Calculated properties

Formula & Space group & Case & Functional & Result & measured \\
\hline
Sc4AsSe4 & C2/m & - & PET-OMAD-S (machine-learned potential) & Voigt–Reuss–Hill shear modulus 38.01 GPa; isotropic Young's modulus in the Voigt–Reuss–Hill (VRH) scheme 93.66 GPa; Voigt-Reuss-Hill Poisson ratio ν_VRH 0.232; longitudinal sound speed in the polycrystalline material 4.733 km s⁻¹; aggregate shear-wave velocity VS 2.796 km s⁻¹; Debye temperature from elastic wave velocities 330.9 K & - \\
Pb2HgSTe2 & I4/mmm & - & SevenNet-0 (machine-learned potential) & Voigt–Reuss–Hill shear modulus 9.72 GPa; isotropic Young's modulus in the Voigt–Reuss–Hill (VRH) scheme 25.15 GPa; C11 40.24 GPa; C12 21.33 GPa; C13 0.27 GPa; C33 58.10 GPa & - \\
LaZn2GaAl intermetallic & Imm2 & - & MACE-MPA-0 (machine-learned potential) & Voigt–Reuss–Hill shear modulus 44.72 GPa; isotropic Young's modulus in the Voigt–Reuss–Hill (VRH) scheme 110.8 GPa; Voigt-Reuss-Hill Poisson ratio ν_VRH 0.239; longitudinal sound speed in the polycrystalline material 4.640 km s⁻¹; aggregate shear-wave velocity VS 2.719 km s⁻¹; Debye temperature from elastic wave velocities 330.0 K & - \\
Y2Pt3PdAl2 intermetallic & P3m1 & - & MACE-MPA-0 (machine-learned potential) & Voigt–Reuss–Hill shear modulus 49.52 GPa; isotropic Young's modulus in the Voigt–Reuss–Hill (VRH) scheme 129.5 GPa; C11 186.7 GPa; C12 95.56 GPa; C13 69.79 GPa; C33 169.7 GPa & - \\
ordered Y2GeSe0.5S0.5 & R3m & - & SevenNet-0 (machine-learned potential) & Voigt–Reuss–Hill shear modulus 23.02 GPa; isotropic Young's modulus in the Voigt–Reuss–Hill (VRH) scheme 62.12 GPa; C11 86.70 GPa; C12 44.94 GPa; C13 65.37 GPa; C33 118.1 GPa & - \\
CrZn3 intermetallic & I4/mmm & - & PET-OMat-S (machine-learned potential) & Voigt–Reuss–Hill shear modulus 42.61 GPa; isotropic Young's modulus in the Voigt–Reuss–Hill (VRH) scheme 106.5 GPa; C11 97.91 GPa; C12 52.09 GPa; C13 58.98 GPa; C33 101.9 GPa & - \\
HfTiMn3Ge4 (hafnium titanium manganese germanide) & Fmm2 & - & MACE-MPA-0 (machine-learned potential) & Voigt–Reuss–Hill shear modulus 68.85 GPa; isotropic Young's modulus in the Voigt–Reuss–Hill (VRH) scheme 174.8 GPa; Voigt-Reuss-Hill Poisson ratio ν_VRH 0.270; longitudinal sound speed in the polycrystalline material 5.101 km s⁻¹; aggregate shear-wave velocity VS 2.866 km s⁻¹; Debye temperature from elastic wave velocities 384.9 K & - \\
Ca3MgZn2N2Sb2 & Pm & - & PET-OMat-S (machine-learned potential) & Voigt–Reuss–Hill shear modulus 19.69 GPa; isotropic Young's modulus in the Voigt–Reuss–Hill (VRH) scheme 51.39 GPa; Voigt-Reuss-Hill Poisson ratio ν_VRH 0.305; longitudinal sound speed in the polycrystalline material 4.018 km s⁻¹; aggregate shear-wave velocity VS 2.128 km s⁻¹; Debye temperature from elastic wave velocities 257.1 K & - \\
Rb2GeBr4 & I4/mmm & on the lattice of Cs2GeBr4 & PET-MAD-S 1.6 (machine-learned potential) & Voigt–Reuss–Hill shear modulus 7.38 GPa; isotropic Young's modulus in the Voigt–Reuss–Hill (VRH) scheme 18.34 GPa; C11 34.47 GPa; C12 4.22 GPa; C13 4.04 GPa; C33 18.01 GPa & - \\
Cd2HgTe3 & P3m1 & - & Stillinger-Weber (force field) & Voigt–Reuss–Hill shear modulus 17.98 GPa; isotropic Young's modulus in the Voigt–Reuss–Hill (VRH) scheme 47.26 GPa; C11 68.68 GPa; C12 30.64 GPa; C13 28.21 GPa; C33 70.98 GPa & - \\
KNaBeGeI6 & R3 & - & PET-MAD-S 1.6+D3(BJ) (machine-learned potential) & Voigt–Reuss–Hill shear modulus 3.31 GPa; isotropic Young's modulus in the Voigt–Reuss–Hill (VRH) scheme 9.11 GPa; C11 18.97 GPa; C12 11.28 GPa; C13 9.64 GPa; C33 13.72 GPa & - \\
NbGa intermetallic & Pnma & - & r2SCAN & Voigt–Reuss–Hill shear modulus 93.83 GPa; isotropic Young's modulus in the Voigt–Reuss–Hill (VRH) scheme 237.2 GPa; Voigt-Reuss-Hill Poisson ratio ν_VRH 0.264; longitudinal sound speed in the polycrystalline material 5.987 km s⁻¹; aggregate shear-wave velocity VS 3.391 km s⁻¹; Debye temperature from elastic wave velocities 440.6 K & - \\
FeCo3Ge (iron cobalt germanide) & Cmcm & - & SevenNet-l3i5 (machine-learned potential) & Voigt–Reuss–Hill shear modulus 50.27 GPa; isotropic Young's modulus in the Voigt–Reuss–Hill (VRH) scheme 140.0 GPa; Voigt-Reuss-Hill Poisson ratio ν_VRH 0.393; longitudinal sound speed in the polycrystalline material 5.681 km s⁻¹; aggregate shear-wave velocity VS 2.389 km s⁻¹; Debye temperature from elastic wave velocities 356.2 K & - \\
PtRh4 intermetallic & I4/m & - & SevenNet-0 (machine-learned potential) & Voigt–Reuss–Hill shear modulus 62.47 GPa; isotropic Young's modulus in the Voigt–Reuss–Hill (VRH) scheme 173.0 GPa; C11 316.1 GPa; C12 206.6 GPa; C13 227.6 GPa; C33 296.9 GPa & - \\
WC-type TaC & - & - & MACE-MPA-0 (machine-learned potential) & Voigt–Reuss–Hill shear modulus 88.78 GPa; isotropic Young's modulus in the Voigt–Reuss–Hill (VRH) scheme 242.5 GPa; C11 473.5 GPa; C12 223.6 GPa; C13 175.4 GPa; C33 623.5 GPa & TaC (B1, Fm-3m): shear modulus = 220 GPa (300 K); TaC (Fm-3m): Young's modulus = 560 GPa \\
Pt3Fe2Co intermetallic & Pmm2 & - & PET-OMat-S (machine-learned potential) & Voigt–Reuss–Hill shear modulus 52.78 GPa; isotropic Young's modulus in the Voigt–Reuss–Hill (VRH) scheme 142.6 GPa; Voigt-Reuss-Hill Poisson ratio ν_VRH 0.351; longitudinal sound speed in the polycrystalline material 3.899 km s⁻¹; aggregate shear-wave velocity VS 1.867 km s⁻¹; Debye temperature from elastic wave velocities 260.5 K & - \\
MoCoGaC & P-6m2 & - & PBEsol & Voigt–Reuss–Hill shear modulus 97.56 GPa; isotropic Young's modulus in the Voigt–Reuss–Hill (VRH) scheme 253.4 GPa; ΔE relative to P-3m1 12.67 meV atom⁻¹; Voigt-Reuss-Hill Poisson ratio ν_VRH 0.298; longitudinal sound speed in the polycrystalline material 6.341 km s⁻¹; aggregate shear-wave velocity VS 3.399 km s⁻¹ & - \\
ZrCo2In intermetallic & Fm-3m & - & PET-OMat-S (machine-learned potential) & Voigt–Reuss–Hill shear modulus 73.32 GPa; isotropic Young's modulus in the Voigt–Reuss–Hill (VRH) scheme 187.3 GPa; C11 225.5 GPa; C12 97.69 GPa; C44 80.35 GPa; Voigt-Reuss-Hill Poisson ratio ν_VRH 0.278 & - \\
K2GeBr6 & I4/m & - & r2SCAN & Voigt–Reuss–Hill shear modulus 5.34 GPa; isotropic Young's modulus in the Voigt–Reuss–Hill (VRH) scheme 14.25 GPa; C11 24.79 GPa; C12 5.52 GPa; C13 11.97 GPa & - \\
MgCdS2 & P4/mmm & on the lattice of MgCdSe2 & r2SCAN & Voigt–Reuss–Hill shear modulus 26.97 GPa; isotropic Young's modulus in the Voigt–Reuss–Hill (VRH) scheme 66.82 GPa; C11 89.06 GPa; C12 6.02 GPa; C13 33.08 GPa & - \\
V2Fe3Ni4 intermetallic & C2/m & - & SevenNet-l3i5 (machine-learned potential) & Voigt–Reuss–Hill shear modulus 59.40 GPa; isotropic Young's modulus in the Voigt–Reuss–Hill (VRH) scheme 159.2 GPa; Voigt-Reuss-Hill Poisson ratio ν_VRH 0.340; longitudinal sound speed in the polycrystalline material 5.504 km s⁻¹; aggregate shear-wave velocity VS 2.712 km s⁻¹; Debye temperature from elastic wave velocities 401.4 K & - \\
GaBr2I & C2/m & - & r2SCAN+D3(BJ) & Voigt–Reuss–Hill shear modulus 9.52 GPa; isotropic Young's modulus in the Voigt–Reuss–Hill (VRH) scheme 24.37 GPa; Voigt-Reuss-Hill Poisson ratio ν_VRH 0.280 & - \\
K2AgAuO2 (potassium silver gold oxide) & C2/m & - & PBEsol & Voigt–Reuss–Hill shear modulus 6.90 GPa; isotropic Young's modulus in the Voigt–Reuss–Hill (VRH) scheme 18.01 GPa; Voigt-Reuss-Hill Poisson ratio ν_VRH 0.305; longitudinal sound speed in the polycrystalline material 2.347 km s⁻¹; aggregate shear-wave velocity VS 1.243 km s⁻¹ & - \\
rutile TiO2 & - & - & MACE-MPA-0 (machine-learned potential) & Voigt–Reuss–Hill shear modulus 103.6 GPa; isotropic Young's modulus in the Voigt–Reuss–Hill (VRH) scheme 264.8 GPa; C11 248.0 GPa; C12 166.8 GPa; C13 139.0 GPa; C33 436.9 GPa & shear modulus = 112.04 GPa (rutile, single crystal, 298 K, Hill average from single-crystal constants, ultrasonic pulse), Young's modulus = 293 GPa (rutile, isotropic average), C11 = 271.4 GPa (rutile, single crystal, 298 K, adiabatic), C12 = 178 GPa (rutile, single crystal, 298 K, adiabatic), C13 = 149 GPa (rutile, single crystal, 293 K), C33 = 484 GPa (single crystal, 300 K) \\
CsRbCa2As2 & P4mm & - & PET-OMat-S (machine-learned potential) & Voigt–Reuss–Hill shear modulus 10.46 GPa; isotropic Young's modulus in the Voigt–Reuss–Hill (VRH) scheme 26.70 GPa; C11 41.53 GPa; C12 7.46 GPa; C13 12.82 GPa; C33 30.54 GPa & - \\
Cu2CoPbSe4 (copper cobalt lead selenide) & I-42m & - & PET-OMat-S (machine-learned potential) & Voigt–Reuss–Hill shear modulus 12.46 GPa; isotropic Young's modulus in the Voigt–Reuss–Hill (VRH) scheme 34.74 GPa; C11 69.81 GPa; C12 51.30 GPa; C13 48.94 GPa; C33 58.98 GPa & - \\
Sc5PdAl4 intermetallic & P4/mmm & - & r2SCAN & Voigt–Reuss–Hill shear modulus 39.98 GPa; isotropic Young's modulus in the Voigt–Reuss–Hill (VRH) scheme 104.1 GPa; C11 105.9 GPa; C12 84.50 GPa; C13 74.59 GPa; C33 109.9 GPa & - \\
Hf5MoRu4 intermetallic & P4/mmm & - & SevenNet-l3i5 (machine-learned potential) & Voigt–Reuss–Hill shear modulus 36.39 GPa; isotropic Young's modulus in the Voigt–Reuss–Hill (VRH) scheme 102.7 GPa; C11 261.4 GPa; C12 165.2 GPa; C13 159.9 GPa; C33 250.8 GPa & - \\
Sr2BiPO6 & Cmc21 & - & MACE-MPA-0 (machine-learned potential) & Voigt–Reuss–Hill shear modulus 23.44 GPa; isotropic Young's modulus in the Voigt–Reuss–Hill (VRH) scheme 60.90 GPa; Voigt-Reuss-Hill Poisson ratio ν_VRH 0.299; longitudinal sound speed in the polycrystalline material 3.997 km s⁻¹; aggregate shear-wave velocity VS 2.140 km s⁻¹; Debye temperature from elastic wave velocities 279.0 K & - \\
LuScSb (lutetium scandium antimonide) & I4/mmm & - & PET-OMat-S (machine-learned potential) & Voigt–Reuss–Hill shear modulus 40.20 GPa; isotropic Young's modulus in the Voigt–Reuss–Hill (VRH) scheme 101.1 GPa; C11 105.5 GPa; C12 45.78 GPa; C13 45.68 GPa; C33 146.8 GPa & - \\
Ba2PtNi3 intermetallic & R-3m & - & MACE-MPA-0 (machine-learned potential) & Voigt–Reuss–Hill shear modulus 21.68 GPa; isotropic Young's modulus in the Voigt–Reuss–Hill (VRH) scheme 58.98 GPa; C11 96.13 GPa; C12 48.52 GPa; C13 56.89 GPa; C33 123.4 GPa & - \\
Ru3Co4Ni intermetallic & Pm & - & MACE-MPA-0 (machine-learned potential) & Voigt–Reuss–Hill shear modulus 123.7 GPa; isotropic Young's modulus in the Voigt–Reuss–Hill (VRH) scheme 314.3 GPa; Voigt-Reuss-Hill Poisson ratio ν_VRH 0.270; longitudinal sound speed in the polycrystalline material 6.210 km s⁻¹; aggregate shear-wave velocity VS 3.485 km s⁻¹; Debye temperature from elastic wave velocities 501.9 K & - \\